Calculations on Ag4PbMg13In2Te20 [No. 1] with r²SCAN+rVV10 yield a shear modulus G of 12 GPa and a Young's modulus of 33 GPa.

With an estimate of Ce³⁺'s light (PBEsol ΔSCF and a learned potential's force constants), we obtain for Li10SrLa4Al4SiO20 [No. 8] an estimated Ce³⁺ Stokes shift of 0.23 eV and an est. emission FWHM per band (Ce³⁺ doublet, 300 K) of 198 meV.

Calculations on YZr2VO8 [No. 121] with HSE06 hybrid DFT yield a computed band gap of 4.00 eV.

With HSE06 hybrid DFT, we obtain for a neutral Se vacancy in Li4AgGaAs2Se [Cccm] (Se-rich) a ΔE_f of 4.66 eV.